CoN in F-43m / DFT (r2SCAN) (remark: doubtful) / E_f: 0.12 eV/atom
Cu3Pt in I4/mmm / r²SCAN-L / E_f: -0.13 eV/atom [experiment: Cu3Pt (Pm-3m): formation enthalpy -43.19 kJ/mol, or -0.1119 eV/atom (powder, direct synthesis calorimetry)]